## NV defect (q = −1) in 3C-SiC with one Sn atom in a back position and strain components of −0.5%, −0.5% and −0.5%
VASP (PBE) results
zero-field splitting parameter D: 1565 MHz
transverse zero-field splitting E: 39.7 MHz

## KAlSbH [P3m1, trigonal]
r2SCAN+rVV10 results
crystallographic density D<sub>x</sub>: 3.19 g cm⁻³
cohesive energy E<sub>c</sub>: 2.91 eV atom⁻¹

## Zr<sub>2</sub>AlSb<sub>3</sub> [P-4m2, tetragonal]
r2SCAN+rVV10 results
mean atomic volume: 22.5 Å³ per atom

## CsBa<sub>2</sub>PtAg<sub>5</sub> [P-6m2, hexagonal]
r2SCAN results
E<sub>f</sub>: -0.24 eV atom⁻¹

## TiPt<sub>2</sub> [I4/mmm, tetragonal]
r2SCAN results
E<sub>f</sub>: -0.90 eV atom⁻¹

## Li2Al3SbO8 [R-3m]
r2SCAN results
crystallographic density D<sub>x</sub>: 4.20 g cm⁻³
decomposition energy ΔE<sub>d</sub> (compound minus competing phases): 28 meV atom⁻¹
cohesive energy E<sub>c</sub>: 5.48 eV atom⁻¹

## LiPbIO<sub>6</sub> [P312, trigonal]
r2SCAN+rVV10 results
crystallographic density D<sub>x</sub>: 6.30 g cm⁻³
decomposition energy ΔE<sub>d</sub> (compound minus competing phases): 108 meV atom⁻¹
cohesive energy E<sub>c</sub>: 3.43 eV atom⁻¹

## CsScMo<sub>2</sub>O<sub>8</sub> (cesium scandium molybdate) [P-3m1, trigonal]
r2SCAN results
magnetization M: 0.00 μ_B/atom

## EuAgP [P6<sub>3</sub>/mmc, hexagonal]
r2SCAN results
mean atomic volume: 22.1 Å³ per atom
measured: volume 22.46 Å³/atom (diffraction)

## Si: silicon with 1 B added and 3 Si removed, in charge state −2, structure f5aa0b
Our DFT code (PBEsol) results
energy change from the start: 0.13 eV

## WOSe<sub>3</sub> [C2/c, monoclinic]
r2SCAN+rVV10 results
magnetization M: 0.00 μ_B/atom

## Mn3InC [Pm-3m], (100) surface
r2SCAN results
meta-GGA (r2SCAN) adsorption energy for *H: 0.01 eV
ΔE<sub>ads</sub>(CH<sub>3</sub>) at the r²SCAN level: 0.81 eV
E<sub>ads</sub>(H) − E<sub>ads</sub>(CH<sub>3</sub>) (r²SCAN): -0.80 eV

## L13 Pt<sub>3</sub>Cu
r2SCAN results
crystallographic density D<sub>x</sub>: 18.62 g cm⁻³
decomposition energy ΔE<sub>d</sub> (compound minus competing phases): -19 meV atom⁻¹
cohesive energy E<sub>c</sub>: 5.38 eV atom⁻¹
density of states at the Fermi energy: 0.73 per eV per atom

## (102)-oriented Ag<sub>3</sub>Sb surface [Pmmn, orthorhombic]
r2SCAN results
E<sub>surf</sub>: 0.56 J/m²

## (110)-oriented L21 ScNi<sub>2</sub>In surface
RPBE results
C adsorption energy (RPBE): 1.68 eV

## GaP, doped with 10^17.5 cm⁻³ Be, grown at 1000 °C with anion share 0.7 and 10^−2 bar of hydrogen
VASP (PBEsol with hybrid band edges) results
log₁₀(p/cm⁻³): 17.45
acceptor level E<sub>A</sub>: 0.0392 eV
supersaturation expressed as a chemical potential difference: -0.881 eV

## SnSi<sub>37</sub> [R3, rhombohedral]
r2SCAN results
crystallographic density D<sub>x</sub>: 2.47 g cm⁻³
decomposition energy ΔE<sub>d</sub> (compound minus competing phases): 15 meV atom⁻¹
cohesive energy E<sub>c</sub>: 4.62 eV atom⁻¹

## Mg<sub>2</sub>ZnI<sub>6</sub> [P-31m, trigonal]
r2SCAN+rVV10 results
crystallographic density D<sub>x</sub>: 4.81 g cm⁻³
decomposition energy ΔE<sub>d</sub> (compound minus competing phases): 39 meV atom⁻¹
cohesive energy E<sub>c</sub>: 2.54 eV atom⁻¹

## ZnRe<sub>2</sub>O<sub>8</sub> (zinc perrhenate) [P-3m1, trigonal]
NEVPT2 results
Ni²⁺ ³T_2 absorption band energy: 0.88 eV
d–d excitation energy to the ³T_1(F) state of nickel(II): 1.50 eV
Ni(II) ³T1(P) d–d band energy: 3.17 eV

## (001)-oriented BaSc<sub>4</sub>Au<sub>3</sub>Pb surface [P4/nmm, tetragonal]
r2SCAN results
E<sub>surf</sub>: 0.25 J/m²

## Rb<sub>2</sub>AgSbCl<sub>6</sub> [P2<sub>1</sub>/c, monoclinic]
r2SCAN+rVV10 results
E<sub>f</sub>: -1.52 eV atom⁻¹

## diamond (C) containing 10^20.05 B atoms/cm³, synthesized in 10^−1 bar of hydrogen at 800 °C and subsequently heat-treated at 600 °C
Our DFT code (r2SCAN) results
remark: hydrogen from H2 or its compound with the anion, whichever gives it the lower chemical potential
log₁₀(p/cm⁻³): 19.73
log10 of the solubility limit in cm⁻³: 18.31
supersaturation expressed as a chemical potential difference: 0.761 eV

## (01-11)-oriented ZrCu<sub>2</sub>As<sub>2</sub> surface [P-3m1, trigonal]
learned potential, on a structure that it relaxed and DFT didn't results
hydrogen adatom adsorption energy E<sub>ad</sub> predicted by an ML potential on its own relaxed structure: 0.75 eV
energy of adsorption of CH<sub>3</sub> from a machine-learning force field (MLFF) at the MLFF-relaxed geometry: 1.18 eV
ΔE_H* − ΔE_CH<sub>3</sub>* (ML potential, structure optimized with the same potential): -0.42 eV

## (10-11)-oriented Ba<sub>2</sub>Rh<sub>3</sub>In surface [R-3m, rhombohedral]
RPBE results
N adsorption energy (RPBE): -0.12 eV

## LaNi2Si2 [I4/mmm]
r2SCAN+rVV10 results
E<sub>f</sub>: -0.69 eV atom⁻¹

## ilmenite-type CuVO<sub>3</sub> [R-3, rhombohedral]
r2SCAN+U results
magnetization M: 0.00 μ_B/atom

## K3Ag3As2 [R-3m]
r2SCAN+rVV10 results
magnetization M: 0.00 μ_B/atom

## α-sodium metaaluminate
r2SCAN results
E<sub>f</sub>: -2.81 eV atom⁻¹
measured: NaAlO2 (Pna21): formation enthalpy -1133 kJ/mol, or -2.936 eV/atom (298 K)

## ZrOsP [P-62m, hexagonal]
r2SCAN results
crystallographic density D<sub>x</sub>: 11.27 g cm⁻³
decomposition energy ΔE<sub>d</sub> (compound minus competing phases): 26 meV atom⁻¹
cohesive energy E<sub>c</sub>: 6.74 eV atom⁻¹
density of states at the Fermi energy: 0.67 per eV per atom

## In<sub>4</sub>TiGe<sub>3</sub>O<sub>14</sub> [R-3m, rhombohedral]
HSE06 results
calculated E<sub>g</sub>: 2.96 eV

## (112)-oriented Th<sub>2</sub>As<sub>3</sub>Se surface [P4/nmm, tetragonal]
r2SCAN results
E<sub>surf</sub>: 0.81 J/m²

## La<sub>4</sub>Rh<sub>8</sub>P<sub>9</sub> [Cmcm, orthorhombic]
r2SCAN results
crystallographic density D<sub>x</sub>: 7.65 g cm⁻³
decomposition energy ΔE<sub>d</sub> (compound minus competing phases): -10 meV atom⁻¹
cohesive energy E<sub>c</sub>: 5.49 eV atom⁻¹
density of states at the Fermi energy: 0.40 per eV per atom